Calculated properties

Zr₃Mo₃GaSn in R3, 3 GPa | DFT (PBEsol) | a-axis lattice constant 7.385 Å | length of lattice vector c 8.931 Å | mass per unit volume 8.857 g/cc | mean distance to the closest neighbouring atom 2.627 Å | shortest Sn–neighbor distance in the first coordination shell 2.870 Å | longest Sn–neighbour distance in the first coordination sphere 2.982 Å
Ba₄MnFeO₆ in Cc | PBE+U | a-axis lattice constant 5.891 Å | b-axis lattice constant 11.66 Å | length of lattice vector c 12.77 Å | cell angle beta (conventional cell) 94.20 deg
InGa₆As₇ in R3m | DFT (PBEsol) | a-axis lattice constant 4.046 Å | length of lattice vector c 69.50 Å | mass per unit volume 5.347 g/cc | mean distance to the closest neighbouring atom 2.460 Å | shortest In–neighbor distance in the first coordination shell 2.558 Å | longest In–neighbour distance in the first coordination sphere 2.626 Å
CuPt-ordered GaAlAs2 in R3m | DFT (PBE) | a-axis lattice constant 4.060 Å | length of lattice vector c 19.88 Å | mass per unit volume 4.328 g/cc | mean distance to the closest neighbouring atom 2.484 Å
La₂Ni₂In in P4/mbm | DFT (r2SCAN) | a-axis lattice constant 7.626 Å | length of lattice vector c 3.868 Å | mass per unit volume 7.529 g/cc | mean distance to the closest neighbouring atom 2.799 Å | shortest Ni–neighbor distance in the first coordination shell 2.534 Å | longest Ni–neighbour distance in the first coordination sphere 3.052 Å; vs expt.: a = 7.645, c = 3.891 Å (tetragonal Mo2FeB2 type, single crystal, powder XRD)
TaMo2 in Fmmm | DFT (PBE) | a-axis lattice constant 3.205 Å | b-axis lattice constant 4.596 Å | length of lattice vector c 13.46 Å | mass per unit volume 12.49 g/cc | mean distance to the closest neighbouring atom 2.727 Å | shortest Mo–neighbor distance in the first coordination shell 2.697 Å
ordered Cd₀.₅Zn₀.₅S in P4̄m2, 3 GPa | DFT (PBEsol) | a-axis lattice constant 3.875 Å | length of lattice vector c 5.599 Å | mass per unit volume 4.777 g/cc | mean distance to the closest neighbouring atom 2.350 Å | shortest Zn–neighbor distance in the first coordination shell 2.307 Å | longest Zn–neighbour distance in the first coordination sphere 2.307 Å
HgZn3SeTe3 in P3m1, at 3 GPa | DFT (r2SCAN) | a-axis lattice constant 4.226 Å | length of lattice vector c 14.08 Å | mass per unit volume 6.545 g/cc | mean distance to the closest neighbouring atom 2.577 Å | mean Hg-site bond distance (CN = 4) 2.707 Å
ordered ZrSe₀.₅Te₁.₅ in P3m1, [11̄00] axis strained uniaxially by -2.4% | rVV10 | a-axis lattice constant 3.851 Å | length of lattice vector c 27.60 Å | mass per unit volume 5.937 g/cc | mean distance to the closest neighbouring atom 2.868 Å | shortest Zr–neighbor distance in the first coordination shell 2.726 Å | longest Zr–neighbour distance in the first coordination sphere 2.989 Å
In3GaP2As2 in P3m1 | DFT (PBEsol) | a-axis lattice constant 4.146 Å | length of lattice vector c 13.66 Å | mass per unit volume 5.111 g/cc | mean distance to the closest neighbouring atom 2.518 Å
SiSI₂ in C2/m, [010] axis strained uniaxially by -1.5% | rVV10 | a-axis lattice constant 15.01 Å | b-axis lattice constant 3.587 Å | length of lattice vector c 11.11 Å | mass per unit volume 4.019 g/cc | mean distance to the closest neighbouring atom 2.436 Å | shortest S–neighbor distance in the first coordination shell 2.072 Å
InGaAl2P4 in P3m1, -1.5% biaxial strain in the (0001) plane | DFT (PBEsol) | a-axis lattice constant 3.863 Å | length of lattice vector c 13.03 Å | mass per unit volume 3.573 g/cc | mean distance to the closest neighbouring atom 2.374 Å | shortest Al–neighbor distance in the first coordination shell 2.354 Å | longest Al–neighbour distance in the first coordination sphere 2.372 Å